Simulation summary

BN (space group F-43m), -3% uniaxial strain along [110]
functional: DFT-PBEsol
cell volume per atom: 5.7 Å³/atom
expt.: unstrained BN (F-43m): volume 5.91 Å³/atom (diffraction)

Al3In (space group I4/mmm)
functional: DFT-r2SCAN
cell volume per atom: 18.4 Å³/atom

hexagonal VW2N3 (space group P-6m2)
functional: RPBE
cell volume per atom: 10.0 Å³/atom

cubic Cu3SbSe4 (space group P-43m)
functional: PET-OMAD-S (machine-learned potential)
cell volume per atom: 20.0 Å³/atom
expt.: Cu3SbSe4 (I-42m): volume 22.59 Å³/atom (diffraction)

trigonal ordered Ga0.5Al0.5P (space group P3m1), +2% biaxial strain parallel to (0001)
functional: PBEsol+D3
cell volume per atom: 20.9 Å³/atom

trigonal Mg2CaSb2 (space group P-3m1)
functional: PET-MAD-S 1.6 (machine-learned potential)
cell volume per atom: 28.4 Å³/atom
expt.: volume 28.51 Å³/atom (diffraction)

trigonal InLu2N3 (space group P-3m1)
functional: TPSS
cell volume per atom: 12.6 Å³/atom

orthorhombic Mo3Ta (space group Cmmm)
functional: rev-vdW-DF2
cell volume per atom: 16.2 Å³/atom

tetragonal Ru2YSi2 (space group I4/mmm)
functional: WC
cell volume per atom: 16.4 Å³/atom

hexagonal ordered Si0.5Ge0.5 (space group P-6m2), -2.4% biaxial strain parallel to (10-10)
functional: DFT-PBEsol
cell volume per atom: 20.5 Å³/atom

tetragonal AlBAs2 (space group P-4m2)
functional: PET-MAD-S 1.6 (machine-learned potential)
cell volume per atom: 18.2 Å³/atom

antifluorite rubidium telluride
functional: DFT-PBEsol
cell volume per atom: 50.1 Å³/atom